{"formula": "wurtzite gallium arsenide", "sg": "P63mc", "case": "+3.6% [0001]/[1-100] shear strain", "xc": "PBEsol+D3(BJ)", "CBM effective mass [mₑ]": 0.04, "experiment": "unstrained GaAs (zinc blende, F-43m): electron mass = 0.0665 m_e (cyclotron resonance)"}
{"formula": "Sc3InN4", "sg": "C2/c", "case": "biaxial ε∥ = +3%, (001) plane", "xc": "DFT-r2SCAN", "remark": "doubtful", "strain energy [meV per atom]": 28.59}
{"formula": "SmCoSn", "sg": "P4/nmm", "xc": "DFT-PBEsol", "total magnetic moment per atom [μ_B/atom]": 2.22}
{"formula": "Hf4FeCu3", "sg": "Pmmm", "case": "biaxial ε∥ = +2.4%, (001) plane", "xc": "PET-OMat-S (machine-learned potential)", "strain energy [meV per atom]": 11.20, "average in-plane stress (tensile positive) [GPa]": 4.367}
{"formula": "PtPd3", "sg": "Cmmm", "xc": "DFT-r2SCAN", "transverse wave speed cT in a polycrystalline solid [km s⁻¹]": 1.899, "θD^el [K]": 259.1}
{"formula": "Ba2RuNbO6", "sg": "P4/mmm", "case": "P4/mmm-type order, 67% pairs of dissimilar atoms", "xc": "PET-OMat-S (machine-learned potential)", "average volume per atom [Å3/atom]": 13.8}
{"formula": "CoFe8Pt3", "sg": "P2/m", "xc": "HSEsol", "average volume per atom [Å3/atom]": 13.2}
{"formula": "Sr2AgBi", "sg": "P4/mmm", "case": "starting from P4/mmm structure 1", "xc": "PET-OMAD-S (machine-learned potential)", "elastic stiffness c44 [GPa]": 17.98, "Poisson's ratio from the Hill-averaged bulk and shear moduli": 0.306, "longitudinal acoustic velocity (polycrystalline average) [km s⁻¹]": 2.761, "transverse wave speed cT in a polycrystalline solid [km s⁻¹]": 1.460, "θD^el [K]": 154.4}
{"formula": "Hf3GeO8", "sg": "I-42m", "xc": "HISS+SOC", "elastic stiffness c33 [GPa]": 385.0, "elastic stiffness c44 [GPa]": 17.51, "Poisson's ratio from the Hill-averaged bulk and shear moduli": 0.394}
{"formula": "Ru3In2B2", "sg": "Cmmm", "xc": "DFT-PBEsol", "θD^el [K]": 368.4}
{"formula": "In3AsSb2", "sg": "P-3m1", "case": "P-3m1-type order, 33% pairs of dissimilar atoms", "xc": "DFT-HSE06", "density of states N(E) averaged over approximately EF ± 0.4 eV [states/eV per atom]": 0.434}
{"formula": "TiWPt2Si4", "sg": "P2/m", "xc": "PET-OMat-S (machine-learned potential)", "average volume per atom [Å3/atom]": 15.0}
{"formula": "Ga2Al4N5As", "sg": "Cm", "xc": "DFT-r2SCAN", "E_f [eV atom⁻¹]": -1.01}
{"formula": "Ba3Ti2O3S4", "sg": "P63", "xc": "DFT-HSE06", "calculated smallest valence-to-conduction band gap at the same k-point [eV]": 2.096}
{"formula": "Ti2Co5NiAl4", "sg": "I4/mmm", "case": "+1.5% uniaxial strain along [001], other dimensions held", "xc": "DFT-r2SCAN", "average distance from each atom to its closest neighbor [Å]": 2.494, "shortest Ti–neighbor distance in the first coordination shell [Å]": 2.493, "longest Ti bond length in the first coordination shell [Å]": 2.518}
{"formula": "Rb3ReH6", "sg": "Fm-3m", "xc": "SCAN", "calculated band gap [eV]": 0.00}
{"formula": "V2CSb", "sg": "P63/mmc", "xc": "HISS", "density of states N(E) averaged over approximately EF ± 0.2 eV [states/eV per atom]": 0.447}
{"formula": "ZrNi2Si2", "sg": "I4/mmm", "case": "+1% biaxial strain in the (001) plane", "xc": "TM", "density of states N(E) averaged over approximately EF ± 0.2 eV [states/eV per atom]": 0.560, "strain energy [meV per atom]": 1.692, "average in-plane stress (tensile positive) [GPa]": 2.388}
{"formula": "Au8Zn2Ga", "sg": "C2/m", "xc": "SOGGA11", "average volume per atom [Å3/atom]": 16.9}
{"formula": "Mo2Ag3Co3", "sg": "Amm2", "case": "ε = +3% along [010], all other strain components zero", "xc": "DFT-PBEsol", "density of states N(E) averaged over approximately EF ± 0.2 eV [states/eV per atom]": 1.087, "electron spin polarization in an energy window around EF [%]": -1.41, "highest spin moment of any atom [μB]": 0.792, "strain energy [meV per atom]": 8.955, "uniaxial stress (tension positive) [GPa]": 6.389}
{"formula": "AlCo3Ag", "sg": "R3m", "xc": "PBEsol+DMFT", "maximum long-time d-shell magnetic moment in the paramagnetic phase [μB]": 1.361, "maximum short-time (τ = 0) d-shell moment [μB]": 1.788, "quasiparticle mass renormalisation": 3.428}
{"formula": "Cl", "sg": "Cmce", "xc": "r2SCAN+D3(BJ)", "remark": "without LO-TO splitting", "highest Γ-point phonon frequency [cm⁻¹]": 504, "experiment": "highest zone-centre phonon = 540 cm⁻¹ (15 K, Raman spectroscopy)"}
{"formula": "Cd4S3Se", "sg": "Pmc21", "xc": "PET-OMat-S (machine-learned potential)", "E_f [eV atom⁻¹]": -0.64}
{"formula": "Au2BiSe", "sg": "R-3m", "xc": "DFT-PBEsol", "remark": "without LO-TO splitting", "highest Γ-point phonon frequency [cm⁻¹]": 122}